First-principles data

Ti3BC3 (P4/mmm); HISS; theoretical bandgap: 0.00 eV
Cd5ZnSe4Te2 (Cm, No. 8); r²SCAN; heat of formation: -0.69 eV/atom
strontium yttrium ruthenium germanide SrYRu2Ge2 (P4mm, No. 99); r²SCAN; ρλ along the c-axis: 26.49 10⁻¹⁶ Ω m²
Ag2Bi2O2SSe (P4mm, No. 99); HSE06+D3(BJ); theoretical smallest direct gap: 1.589 eV; harmonic mean of the directional hole effective masses: 0.452 m_0
Ga2AlN2As (Imm2, No. 44); PBEsol; heat of formation: -0.47 eV/atom
Hf2CrIn intermetallic (Cmmm, No. 65); MS0; electronic density of states near the Fermi level (within about 0.4 eV): 0.615 states/eV per atom
InGa2BP3Sb (Amm2, No. 38); PET-OMat-S (machine-learned potential); speed of sound (longitudinal, polycrystalline): 5.238 km/s; polycrystalline transverse sound velocity: 3.035 km/s; θD from elastic constants: 360.2 K
AlAgCu4 intermetallic (F-43m, No. 216); r2SCAN+SOC; heat of formation: 0.00 eV/atom
LiNbIrTl intermetallic (F-43m, No. 216); BEEF-vdW; electron effective mass: 0.37 m_0
CdZrAg (P63/mmc); TM; cell volume per atom: 19.3 A^3/atom
zirconium silver arsenide Zr2AgAs4 (P-4m2, No. 115); PET-OMat-S (machine-learned potential); heat of formation: -0.65 eV/atom
Ga2NSb (Pmc21, No. 26), -1.2% strain applied along the [100] axis; HSE06; cell volume per atom: 18.6 A^3/atom
La2CuSbS5 (Ima2, No. 46); GW (G0W0 from PBE); theoretical smallest direct gap: 2.572 eV; vs observed: band gap 2.06 eV
cobalt aluminum fluoride CoAlF5 (Immm, No. 71); PBEsol; net spin moment: 0.43 μB per atom
ordered W0.5Mo0.5Se2 (Cm, No. 8), under an applied pressure of 6 GPa; optPBE-vdW; cell volume per atom: 19.4 A^3/atom
A15 Nb3Te; PBEsol; ν_VRH: 0.279; speed of sound (longitudinal, polycrystalline): 5.763 km/s; polycrystalline transverse sound velocity: 3.190 km/s; θD from elastic constants: 405.1 K
AlVO4 (F-43m), +1% biaxial strain in the (001) plane; HSE06 (remark: without LO-TO splitting); ω_max(Γ): 1072 cm^-1
AcCuTeO6 (P312, No. 149), +2.4% shear, axes [11-20] and [0001]; HSE06; theoretical bandgap: 2.60 eV
ordered Al0.5In0.5OCl (Pmm2, No. 25); r2SCAN+D3(BJ); harmonic mean of the directional hole effective masses: 1.554 m_0
ordered CdS0.4Te0.6 (I-4m2, No. 119); PBEsol; cell volume per atom: 30.1 A^3/atom
sodium cerium sulfide NaCeS2 (R-3m, No. 166); PBEsol; cell parameter a: 4.079 angstrom; c lattice constant: 19.70 angstrom; crystallographic density Dx: 3.989 g cm⁻³; mean nearest-neighbor separation: 2.840 angstrom; mean separation ⟨d⟩ between sodium and its 6 closest neighbors: 2.935 angstrom
hafnium yttrium boride HfYB4 (Pmmm, No. 47); PBEsol; electronic density of states near the Fermi level (within about 0.2 eV): 0.201 states/eV per atom; polycrystalline shear modulus in the Voigt-Reuss-Hill approximation: 204.3 GPa; VRH Young's modulus: 465.1 GPa; ν_VRH: 0.138; speed of sound (longitudinal, polycrystalline): 7.787 km/s; polycrystalline transverse sound velocity: 5.045 km/s
MoIr2CuAl4 intermetallic (P4mm, No. 99); r²SCAN; cell volume per atom: 13.7 A^3/atom
zirconium titanium tantalum nitride ZrTi2TaN4 (R3m, No. 160); optB88-vdW (remark: doubtful: it includes the strain energy of another functional's geometry); heat of formation: -1.72 eV/atom